## V4Zn5 (I4/mmm, tetragonal)
r2SCAN+rVV10 results
formation energy from the elements: -0.08 eV per atom

## (011) post-perovskite NaIrO3 surface
PBEsol results
surface energy per unit area: 0.93 J/m²

## Mn15Ni16Zn (Fm-3m, cubic)
r²SCAN results
density ρ: 7.66 g/cm³
E_compound − E_competing phases: 1 meV atom⁻¹
cohesive energy E_c: 4.18 eV per atom
density of states at the Fermi level: 0.47 per eV per atom

## spinel magnesium gallate
r²SCAN results
formation energy from the elements: -2.37 eV per atom

## Ca12Fe8Zr7TiSi4O48 (P-1, triclinic)
r2SCAN+U results
formation energy from the elements: -3.11 eV per atom

## UMn (Fd-3m, cubic)
r²SCAN results
E_surf for the lowest-energy termination of the most easily formed face: 1.95 J/m²
electron work function for the energetically most favorable surface orientation and termination: 3.88 eV

## MgZn4Te5 (P3m1)
r2SCAN+rVV10 results
formation energy from the elements: -0.62 eV per atom

## (0001) B2CS surface (R3m, rhombohedral)
r2SCAN+rVV10 results
surface energy per unit area: 0.15 J/m²

## SrPb3S4 (R-3m, rhombohedral)
HSE06 results
calculated band gap: 1.47 eV

## (21-31) GdNi5 surface (P6/mmm, hexagonal)
r²SCAN results
workfunction: 4.05 eV

## ScHf5N5 (C2/m), dilute Mg solute
r²SCAN results
solution energy of Mg on the Sc site: 0.74 eV
ΔH_sol(Mg on Sc site) at saturation: 0.74 eV
volume change per Mg atom substituting for Sc: -1.6 Å^3

## (10-2) NiPd3Si4 surface (P2_1/m, monoclinic), no spin
r²SCAN results
surface energy per unit area: 1.48 J/m²

## Bi4As2Se3 (P-3m1, trigonal), Cd_Bi center
a hydrogen-like model (on r2SCAN+rVV10's band mass) results
remark: a hydrogen-like estimate
acceptor ionization energy: 0.00 eV
energy separation between the deepest defect level and the nearest band edge: 0.00 eV

## Lu2GeTe (R-3m, rhombohedral)
r2SCAN+rVV10 results
shear modulus of elasticity: 48 GPa
Young's modulus E: 118 GPa

## Ca2TaMoO6 (P2_1/m, monoclinic)
r2SCAN+U results
shear modulus of elasticity: 87 GPa
Young's modulus E: 223 GPa

## Sn7TaW8O32 (P1), (001) surface
r²SCAN results
surface energy per unit area: 0.60 J/m²

## Sc3Ni4Si4 (Immm)
r²SCAN results
cell volume per atom: 14.1 Å^3/atom

## (110) Cs3InAs2 surface (Ibam, orthorhombic)
r2SCAN+rVV10 results
surface energy per unit area: 0.28 J/m²

## MgB9N (R-3m, rhombohedral), neutral Vac_Mg center
r²SCAN results
energy to create a vacancy of the most electropositive constituent: 2.99 eV
vacancy-induced Δμ_tot: 0.83 μ_B

## Hf7SnO16 (P1, triclinic)
HSE06 results
calculated band gap: 5.15 eV

## Sc4AlN3 (P6_3/mmc, hexagonal)
r2SCAN+rVV10 results
density ρ: 3.78 g/cm³
E_compound − E_competing phases: 39 meV atom⁻¹
cohesive energy E_c: 6.16 eV per atom
density of states at the Fermi level: 0.25 per eV per atom

## GdBrF2 (P2_1/m, monoclinic)
r²SCAN results
shear modulus of elasticity: 29 GPa
Young's modulus E: 75 GPa

## Bi2MgSnO6 (R3, rhombohedral)
HSE06 results
calculated band gap: 4.25 eV

## CdHCl3 (P2_1/m, monoclinic)
r2SCAN+rVV10 results
formation energy from the elements: -1.09 eV per atom

## δ′-dititanium nitride (I4_1/amd, tetragonal)
r²SCAN results
shear modulus of elasticity: 115 GPa
Young's modulus E: 289 GPa

## BaAu12 (I4/mmm, tetragonal)
RPBE results
energy of adsorption of H minus that of OH using the Hammer–Hansen–Nørskov revised PBE (RPBE) functional: 0.06 eV

## PbCd15Se16 (Im-3m, cubic)
B3LYP results
net magnetic moment μ: 0.00 Bohr magnetons per atom

## Sr2OI2 (Ibam, orthorhombic)
HSE06 results
calculated band gap: 4.42 eV

## Mn3WS6 (R3)
r²SCAN results
remark: the magnetic order is undecided
net magnetic moment μ: 0.50 Bohr magnetons per atom

## YZn5 (P6/mmm, hexagonal)
r²SCAN results
shear modulus of elasticity: 58 GPa
Young's modulus E: 144 GPa

## CuNbO3 (C2/m)
r²SCAN results
cell volume per atom: 14.4 Å^3/atom
expt.: volume = 13.54 Å³/atom (diffraction)

## (112) TaNiSi surface (Pnma, orthorhombic), no spin
r2SCAN+rVV10 results
workfunction: 4.73 eV